At the DFT-LDA level, TiSnPt<sub>2</sub>S<sub>2</sub>Se<sub>6</sub> (Cm, #8) (remark: doubtful: it includes the strain energy of another functional's geometry) shows an alloy formation enthalpy from the C2/m parent compounds SnPtSSe<sub>3</sub> and TiPtSSe<sub>3</sub> of 31.36 meV per atom.
At the r2SCAN meta-GGA level, ordered MgS<sub>0.375</sub>Se<sub>0.625</sub> (R3m, #160) shows a calculated largest eigenvalue gap in the neighborhood of the Fermi level of 3.349 eV and a calculated energy separation between the highest filled and lowest empty states of 3.349 eV.
At the GGA-PBE level, the (010) surface of Be3Zn3S4Se2 (Cm) (11.2 Å film) shows an E<sub>vac</sub> − E<sub>CBM</sub> of 3.3 eV.
According to GGA-PBEsol, intermetallic Ta<sub>3</sub>Pb (Pm-3n, #223) has a formation energy per atom of 0.2 eV/atom.
According to GGA-PBE, the yttrium scandium indium nitride Y<sub>2</sub>ScInN<sub>4</sub> (R-3m, #166) (remark: doubtful: it includes the strain energy of another functional's geometry) has a formation energy per atom of -1.2 eV/atom.
According to GGA-PBE, intermetallic ScTaPd<sub>2</sub>Sn<sub>2</sub> (11-20) (R3m, #160) (t<sub>film</sub> = 8.9 Å) has a nearest-neighbor distance averaged over all atoms of 2.663 Å, a slab thickness between the outermost nuclei of 7.221 Å and a minimum nearest-neighbour distance of 2.569 Å.
At the PET-OMat-S (machine-learned potential) level, the yttrium nickel antimonide YNiSb (F-43m, #216) shows a V/N of 21 A^3/atom. In experiments on it, the volume is 20.96 Å³/atom (diffraction).
According to LDA+U, ordered Hf<sub>0.75</sub>Ti<sub>0.25</sub>O<sub>2</sub> (C222, #21) (remark: doubtful: it includes the strain energy of another functional's geometry) has an alloy formation enthalpy from the I41/amd parent compounds TiO<sub>2</sub> and HfO<sub>2</sub> of 15.85 meV per atom.
According to GGA-PBE, antimony substituting for selenium (SbSe) in hexagonal ferrous selenide (P6<sub>3</sub>/mmc, #194) (1/16 substitution) has a length of lattice vector a of 3.848 Å, a c of 5.017 Å, a ⟨d<sub>NN</sub>⟩ (dopant site, 6-fold coordination) of 2.640 Å and a relative change in volume per atom of 1.177 %.
At the HSEsol level, nitrogen substituting for oxygen (NO) (site 3 of 4) in lanthanum silver hafnium oxide LaAgHf<sub>2</sub>O<sub>6</sub> (Pmn2<sub>1</sub>, #31) (1/24 substitution) shows a calculated largest eigenvalue gap in the neighborhood of the Fermi level of 2.234 eV, a calculated energy separation between the highest filled and lowest empty states of 1.795 eV, a cell spin magnetic moment of 1 μB and a highest spin moment of any atom of 0.485 μB.
At the PBE+D3(BJ) level, a 2D sheet of BiSbSTe<sub>2</sub> (R3m, #160) (N = 3 layers) (remark: doubtful) shows an IP of 4.7 eV.
According to PBEsol+D3(BJ), thortveitite-type indium disilicate has a calculated band-gap energy of 2.7 eV.
At the GGA-PBE level, Cd<sub>2</sub>Zn<sub>4</sub>S<sub>3</sub>TeSe<sub>2</sub> (Cm, #8) shows a V/N of 25 A^3/atom.
According to GGA-PBEsol, tetragonal germanium oxide (100) (t<sub>film</sub> = 6.6 Å) has an IP of 8.5 eV.
At the GGA-PBE level, Bi substituting for Ge in GeSb2Te4 (R-3m) (1 in 4) shows a density of states N(E) averaged over approximately E<sub>F</sub> ± 0.4 eV of 0.462 states/eV per atom.
According to r2SCAN meta-GGA, the (110) surface of strontium copper antimonide SrCu<sub>2</sub>Sb<sub>2</sub> (P4/nmm, #129) (t<sub>film</sub> = 6.8 Å) (remark: doubtful) has a density of states N(E) averaged over approximately E<sub>F</sub> ± 0.2 eV of 0.401 states/eV per atom.